Sc2LiGa2 (P4/mbm, no. 127); SevenNet-l3i5 (machine-learned potential) (remark: doubtful: it relaxed to a cell whose proportions differ from the given one's by over 8%); E_f -0.44 eV atom⁻¹
MnFe2SiGe (Pm, no. 6); HSE06; magnetic moment 1.73 μB per atom
Sr2FeWO6 (Fm-3m, no. 225), ferromagnetic (001) sheets with alternating magnetization; HSE12s; computed bandgap energy 0.00 eV
IrCo5Ni4 (P3m1, no. 156); SevenNet-0 (machine-learned potential); E_f 0.07 eV atom⁻¹
CdHg3STe3 (Pmm2, no. 25); PBEsol; E_f -0.22 eV atom⁻¹
Cs2PdHg2Cl8 (C2/m, no. 12); rVV10 (remark: without LO-TO splitting); ω_max(Γ) 312 cm⁻¹
Nb6WSi (Pm-3); PBEsol; mean density of states in a window of roughly ±0.2 eV centred on EF 0.695 states/eV per atom; Hill shear modulus 82.77 GPa; Hill-averaged Young's modulus 218.8 GPa; elastic stiffness c11 345.1 GPa; elastic stiffness c12 134.2 GPa; elastic stiffness c44 70.35 GPa
SnZn2SeS2 (C2/m); HSE06; CBM effective mass 0.52 m_e
Ge2SSe3 (Pm, no. 6); rev-vdW-DF2; E_f -0.17 eV atom⁻¹
Pd2SnS6 (C2/m, no. 12); PBEsol (remark: doubtful: it includes the strain energy of another functional's geometry); E_f -0.33 eV atom⁻¹
Hf2Pt2S3Se5 (P3m1, no. 156); HSE06+D3(BJ); computed direct band gap 1.637 eV
MgHg5Te6 (P3m1, no. 156), uniaxial strain ε = +0.5% along [11-20]; SevenNet-l3i5 (machine-learned potential); V/N 36.8 Å^3/atom
CaAl2O4 (P21/m, no. 11); PBEsol; V/N 10.3 Å^3/atom [experiment: CaAl2O4 (P21/c): volume = 12.73 Å³/atom (diffraction)]
Cu3NS4 (I-42m, no. 121), constrained to the Cu3BS4 lattice; r²SCAN; mean density of states in a window of roughly ±0.2 eV centred on EF 0.307 states/eV per atom
LaNbS4 (I41/a, no. 88), constrained to the LaVS4 lattice; r²SCAN; elastic stiffness c11 111.1 GPa; elastic stiffness c12 68.34 GPa; elastic stiffness c13 58.39 GPa; elastic stiffness c33 92.01 GPa; elastic stiffness c44 13.04 GPa
La3RuSi (Pm-3m, no. 221); PBEsol; V/N 29.9 Å^3/atom